{"formula": "Li2MgZn2", "sg": "P41212", "xc": "r2SCAN", "volume per atom [A^3/atom]": 15.7}
{"formula": "orthorhombic lithium lanthanum technetium oxide (LiLaTc₂O₆)", "sg": "Pmc2₁", "xc": "PBEsol", "maximum on-site magnetic moment [Bohr magnetons]": 1.06, "volume magnetization μ0M [T]": 0.00, "energy by which FM order is favored over the best competing order [meV per magnetic atom]": -143}
{"formula": "monoclinic rubidium lithium tantalum oxide (Rb₂LiTaO₄)", "sg": "P2/c", "xc": "r2SCAN+rVV10", "heat of formation [eV/atom]": -2.42}
{"formula": "rhombohedral strontium nickel titanium oxide (SrNiTi₂O₆)", "sg": "R3", "xc": "r2SCAN+U", "heat of formation [eV/atom]": -2.90}
{"formula": "Zr3GeO8", "sg": "I-42m", "xc": "r2SCAN", "net magnetic moment μ [μB per atom]": 0.00}
{"formula": "rhombohedral vanadium monoxide", "sg": "R3m", "xc": "r2SCAN+U", "volume per atom [A^3/atom]": 10.2, "observed": "VO (Fm-3m): volume 8.57 Å³/atom (diffraction)"}
{"formula": "orthorhombic VSO₄", "sg": "Cmcm", "xc": "r2SCAN", "heat of formation [eV/atom]": -1.80}
{"formula": "CoMoO(PO4)", "sg": "Pnnm", "xc": "r2SCAN+U", "heat of formation [eV/atom]": -2.06}